Relaxed structures from a DFT study of interstitial Si in CdS (F-43m)

They can include metastable forms and reference structures, such as a clean host or a free molecule. Learned potentials proposed many of the starting structures, and made any amorphous part.

A periodic cell (Cd27S27Si, charge +4), relaxed in r2SCAN:
55
Lattice="-8.8163 0 8.8163 0 8.8163 8.8163 -8.8163 8.8163 0" pbc="T T T"
Cd -0.185 0.181 0.187
Cd -2.762 2.754 0.18
Cd -5.887 5.898 0.335
Cd -2.753 0.182 2.756
Cd -0.184 2.75 2.761
Cd -5.886 2.982 2.978
Cd -8.779 5.863 2.979
Cd -2.986 5.878 2.984
Cd -5.872 8.775 2.988
S -4.411 4.397 4.418
S -7.341 7.324 4.417
S -10.284 10.271 4.469
Cd -5.882 0.352 5.88
Cd -8.783 2.978 5.872
Cd -2.978 2.979 5.892
Cd -11.422 5.896 5.875
Cd -5.878 5.871 5.881
Cd -0.339 5.894 5.88
Cd -8.771 8.773 5.889
Cd -2.985 8.775 5.87
Cd -5.879 11.436 5.876
S -7.342 4.395 7.346
S -4.409 7.325 7.344
S -10.255 7.388 7.407
S -13.177 10.308 7.403
S -7.387 10.254 7.393
S -10.308 13.175 7.39
Cd -5.871 2.979 8.786
Cd -8.775 5.875 8.777
Cd -2.976 5.864 8.782
Cd -11.731 8.847 8.848
Cd -5.882 8.773 8.771
Cd -8.836 11.738 8.837
S -10.289 4.45 10.291
S -13.173 7.389 10.322
S -7.402 7.392 10.255
S -16.111 10.271 10.294
S -10.289 10.294 10.289
S -4.462 10.273 10.287
S -13.186 13.178 10.267
S -7.387 13.175 10.312
S -10.284 16.102 10.29
Cd -5.876 5.898 11.424
Cd -8.848 8.849 11.728
Cd -11.739 11.74 11.738
S -10.321 7.39 13.171
S -13.181 10.254 13.184
S -7.399 10.311 13.174
S -10.263 13.175 13.188
S -15.932 13.461 13.46
S -13.453 15.942 13.457
Si -14.697 14.703 14.696
S -13.46 13.463 15.933
S -15.938 15.94 15.938
S -10.29 10.271 16.113

A periodic cell (Cd27S27Si, charge -1, atomic moments summing to 0.5 μB), relaxed in r2SCAN:
55
Lattice="-8.8163 0 8.8163 0 8.8163 8.8163 -8.8163 8.8163 0" pbc="T T T"
Cd -5.919 5.932 0.033
Cd -8.781 5.933 2.901
Cd -3.077 5.928 2.981
Cd -0.307 3.046 3.242
S -7.289 7.402 4.329
S -4.409 4.304 4.408
S -10.361 10.083 4.484
Cd -5.838 5.935 5.731
Cd -8.796 8.666 5.927
Cd -2.942 8.789 5.873
Cd -11.759 11.683 5.875
Cd -5.892 11.718 5.973
Cd -8.861 14.752 6.021
S -7.257 4.385 7.071
S -4.386 7.293 7.321
S -13.151 10.086 7.277
S -10.286 13.118 7.345
S -10.214 7.153 7.416
S -7.35 10.17 7.383
Cd -5.569 3.055 8.511
Cd -8.866 0.274 8.786
Cd -11.699 8.666 8.834
Cd -5.903 8.675 8.839
Cd -8.803 11.691 8.828
Cd -3.047 11.718 8.828
Cd -11.613 14.75 8.766
Cd -8.764 5.543 8.863
S -12.949 13.214 10.2
S -10.216 16.214 10.23
S -7.336 3.66 10.291
S -7.345 7.181 10.287
S -13.292 7.392 10.338
S -10.247 10.172 10.282
S -4.447 10.17 10.291
Si -16.171 10.332 10.289
S -7.346 13.18 10.288
S -10.556 4.384 10.371
Cd -8.793 8.675 11.729
Cd -11.651 11.724 11.741
Cd -5.892 11.688 11.742
Cd -14.737 14.374 11.715
Cd -11.811 17.484 11.735
Cd -14.65 9.086 11.777
S -10.309 7.293 13.247
S -7.343 10.169 13.187
S -10.239 13.256 13.183
S -13.287 15.977 13.168
S -13.128 10.373 13.316
S -16.253 13.208 13.497
Cd -8.806 11.715 14.591
Cd -14.719 17.486 14.647
Cd -11.754 14.648 14.698
S -10.387 10.373 16.066
S -13.272 13.254 16.207
S -16.226 16.219 16.242
